Computed values

Within PBEsol, ordered CoGa$_{0.5}$Al$_{0.5}$ in No. 225 is found to have a B$_0$ of 199 GPa.
Pt$_2$RhZn in No. 65 ((001) plane strained biaxially by -4.5%, remaining dimensions unchanged) was studied in HSEsol (remark: without LO-TO splitting), where its highest optical phonon frequency at Γ equals 303 cm-1.
Within PET-OMat-S (machine-learned potential), HfZr2TaN4 in P3m1 is found to have an atomic volume of 11.6 Å³ per atom.
Within HSE06, AgBa$_2$ in No. 38 (remark: doubtful: it includes the strain energy of another functional's geometry) is found to have a formation energy from the elements of -0.12 eV atom⁻¹.
BiLaO$_2$S in No. 156 was studied in PET-OMAD-S (machine-learned potential), where its lowest ω$_{opt}$(Γ) (< 0 if imaginary) equals 74.61 cm-1, its isotropic average of the lattice thermal conductivity tensor at 300 K equals 2.712 W/(m K), its lattice thermal conductivity perpendicular to the c axis at 300 K equals 3.027 W/(m K), its phonon thermal conductivity along the c-axis at 300 K equals 2.082 W/(m K) and its Tr(κ$_L$)/3 at 300 K with zero isotopic mass variance equals 2.713 W/(m K).
B1 calcium polonide was studied in LDA, where its atomic volume equals 32.5 Å³ per atom.
LuSi2TaO8 in I-4m2 was studied in PET-OMAD-S (machine-learned potential), where its lowest ω$_{opt}$(Γ) (< 0 if imaginary) equals 139.4 cm-1, its isotropic average of the lattice thermal conductivity tensor at 300 K equals 12.38 W/(m K), its lattice thermal conductivity perpendicular to the c axis at 300 K equals 11.37 W/(m K), its phonon thermal conductivity along the c-axis at 300 K equals 14.42 W/(m K) and its Tr(κ$_L$)/3 at 300 K with zero isotopic mass variance equals 12.40 W/(m K).
Within r2SCAN, Ca$_3$Cu$_2$Mg in No. 123 (-1% biaxial strain parallel to (100)) is found to have a calculated band gap of 0.00 eV.
AgAuS in No. 11 (-1% biaxial strain parallel to (100)) was studied in r²SCAN+D3(BJ), where its cell length a equals 4.102 angstrom, its b lattice parameter equals 5.898 angstrom, its unit-cell edge length c equals 5.688 angstrom, its crystallographic density D$_x$ equals 8.569 g cm⁻³, its mean NN distance equals 2.400 angstrom and its shortest Ag–neighbor distance in the first coordination shell equals 2.509 angstrom. Measurements on unstrained AgAuS (petrovskaite) find a density of 9.44 g/cm³ (X-ray density).
Within MACE-MPA-0+D3(BJ) (machine-learned potential), ScAlN2 in P4/nmm is found to have an atomic volume of 10.0 Å³ per atom.
HfNiRuSi$_2$ in No. 119 was studied in HSE06, where its average DOS within approximately ±0.2 eV of the Fermi level equals 0.322 states/eV per atom.
Within r2SCAN, caesium lead iodide in No. 140 is found to have an atomic volume of 49.5 Å³ per atom. Experimentally, CsPbI3 (Pnma) has a volume of 44.39 Å³/atom (293 K, diffraction).
Within r2SCAN, BMgN$_2$Na in No. 119 (-0.75% uniaxial strain parallel to [001]) is found to have a mean ε$_{trans}$ of 0.268 %.
PbSSeSn in No. 160 (+2.4% biaxial strain parallel to (0001)) was studied in PET-OMat-S (machine-learned potential), where its lowest ω$_{opt}$(Γ) (< 0 if imaginary) equals -52.96 cm-1.
ordered RbCd$_{0.5}$Zn$_{0.5}$P in No. 187 was studied in BEEF-vdW (remark: without LO-TO splitting), where its highest optical phonon frequency at Γ equals 285 cm-1.
ordered Sc$_{0.25}$Ga$_{0.25}$Al$_{0.5}$N in No. 10 was studied in PBEsol, where its shear sound speed (polycrystalline) equals 5.781 km s⁻¹ and its Θ$_D$ (elastic) equals 905.0 K.